Calculated properties

Hf5C2N3 (space group I4/mmm) was studied in PBEsol, where its unit-cell parameter a equals 3.208 Å, its unit-cell parameter c equals 22.72 Å, its mass density equals 13.62 g/cm^3, its mean NN distance equals 2.241 Å, its minimum first-shell coordination distance d_min of C equals 2.225 Å and its longest C bond length in the first coordination shell equals 2.299 Å.
Within r2SCAN, Cl1 Ga2 Sb1 (space group P-6m2, No. 187) is found to have a N(E) within ~0.2 eV of EF of 0.226 states/eV per atom.
Within PBEsol, β-lithium aluminide (space group Fd-3m, No. 227) (under biaxial strain of +1.5% in the (001) plane) is found to have a volume of 16.0 Å3/atom.
Within HSEsol, Hg1 Pb1 S1 Te1 (space group R3m, No. 160) is found to have a computed minimum direct energy gap of 0.761 eV.
Within r2SCAN, Bi2 Nb1 O6 (space group Pbca, No. 61) (pressure: 10 GPa) is found to have a unit-cell parameter a of 5.320 Å, a cell parameter along the b axis of 5.220 Å, a unit-cell parameter c of 15.77 Å, a mass density of 9.202 g/cm^3, a mean NN distance of 2.085 Å and a minimum first-shell coordination distance d_min of Bi of 2.251 Å. When Bi2 Nb1 O6 (Pbca) is measured, a = 5.426, b = 16.656, c = 5.428 Å (295 K, diffraction, on the paper's own axes).
PbSb2O6-type calcium metaantimonate (space group P-31m, No. 162) (uniaxially strained by +2.25% along [1-100]) was studied in PBEsol, where its εs equals 9.7.
Within PBE+D3(BJ), InOBr (space group Pmmn) (+4.5% uniaxial strain along [010], other dimensions held) is found to have a computed bandgap of 1.89 eV.
Within PBEsol, a two-dimensional structure of SnO2 (tin dioxide) (lattice fixed to that of PtO2) is found to have an electron affinity (EA) of 5.40 eV.